rSCAN gives CaAuAs (No. 194) (remark: doubtful: it includes the strain energy of another functional's geometry) an energy of formation of -0.98 eV per atom. GGA-PBEsol predicts that GeSi3C3Sn (No. 5) (+3% (001) biaxial strain) has an energy relative to the unstrained cell of 20.92 meV/atom and a mean in-plane stress, positive in tension of 7.930 GPa. PBE+SOC gives TaRe (No. 65) a volume of 16.4 Å³ per atom. PBE+D3(BJ) predicts that TaWSSe3 (No. 156) has a volume of 19.9 Å³ per atom. GGA-PBE gives tin (No. 221) (external pressure of 0.5 GPa) a lattice constant a of 3.080 Å, a density of 6.745 g/cm³, a mean distance to the nearest neighbour of 3.080 Å and a shortest distance from Sn to another atom of 3.080 Å. Experimentally, Sn (white tin (β, body-centred tetragonal), I41/amd) at ambient pressure has a density of 7.3 g/cm³. r²SCAN predicts that Au2Pb (No. 227) has a lowest optical phonon at the zone centre (negative if imaginary) of -25.26 cm⁻¹. GGA-PBEsol predicts that LuLaRu6Si4 (No. 191) (external pressure of 3 GPa) has a density of states within about 0.4 eV of the Fermi level of 0.805 states/eV per atom. GGA-PBEsol predicts that Al8As7P (Pmm2) (remark: doubtful) has a mean electron mass of 0.30 electron masses. HSE06@PBE predicts that trigonal K3NaSe2O8 (ε_[1-100] = -3%, uniaxial) has a calculated smallest direct gap of 5.998 eV. PBE+D3(BJ) predicts that a two-dimensional crystal of GeSnI4 (under an in-plane biaxial strain of -1.5%) has an ionization potential of 5.73 eV. HSE predicts that monoclinic copper germanium sulfide has a calculated smallest direct gap of 1.208 eV. As measured, it has a band gap of 1.59 eV (exciton photoluminescence). GGA-PBEsol gives TiTa (No. 65) (ε_[100] = -2.4%, uniaxial) a volume of 17.0 Å³ per atom.